Calculated properties

formula	space group	case	method	remark	computed band-gap energy [eV]	observed
LaSO	Cmce	(110) surface, 8.0 Å film	HSE06@PBE	-	3.0	LaSO (Cmce): optical gap = 2.56 eV (the onset of absorption within the sulphur pairs, at an unstated temperature, by diffuse reflectance, on a powder)
Ga₂In₂P₃As(112̄0) surface	#160	6.1 Å thick layer	hybrid DFT (HSE06)	-	1.2	-
MgHg2Te3	I-4m2	(100) surface, 6.9 Å film	DFT (r2SCAN)	-	1.3	-
Sn₂Nb(010) surface	#70	5.0 Å thick layer	DFT-PBE	-	0.0	bulk Sn2Nb (Fddd): band gap = 0 eV (a metal, no gap)
PtZrSi(001) surface	#62	15.1 Å thick layer	PW91	-	0.0	-
thorium silicate	-	film, in (110) orientation,, ~13 Å thick, outermost O replaced by Se	hybrid DFT (HSE06)	-	2.7	-
Cd₄Te₃Se	#215	-	vdW-DF-cx	-	0.6	-
rock salt lutetium monosulfide(110) surface	-	7.5 Å thick layer	DFT-PBEsol	-	0.0	-
GaIn₄PAs₄	#44	-	DFT-PBEsol	-	0.0	-
SnGeS₂Se₂	#6	-	revPBE+D3(BJ)	-	0.3	-
lonsdaleite (carbon)	-	(101̄0) face, 13.1 Å layer with hydrogen surface passivation	PBE0@PBE	-	3.3	bulk C (phase not stated): band gap = 5.47 eV (300 K)
L12 Pt₃Mn	-	-	optB86b-vdW	-	0.0	-
AlInCu₂O₄(101̄0) surface	#164	8.1 Å thick layer	r²SCAN+rVV10	-	0.6	-
SiGe₃O₈	#143	-	r²SCAN+rVV10	-	3.9	-
CdGeI₆	#149	2D sheet, 4L	r²SCAN+D3(BJ)	doubtful: the gap is so narrow that the bands may be crossed or inverted	0.1	-
SnGe₃(112̄0) surface	#160	8.3 Å layer with hydrogen surface passivation	r²SCAN+rVV10	-	1.0	-